DFT results

GeBiTe2Se (space group C2), +0.5% biaxial strain in the (001) plane; rVV10; cell volume per atom: 33.2 A^3/atom
Cu3Ge (space group P63/mmc); DFT (PBEsol); cell volume per atom: 12.2 A^3/atom
ordered BaSe0.5Te0.5 (space group R3m); DFT (PBEsol); cell volume per atom: 38.5 A^3/atom
ottemannite Sn2S3 (space group Pnma), -0.5% biaxial strain in the (001) plane; r2SCAN+rVV10; cell volume per atom: 23.6 A^3/atom [measured: unstrained Sn2S3 (Pnma): volume 23.34 Å³/atom (diffraction)]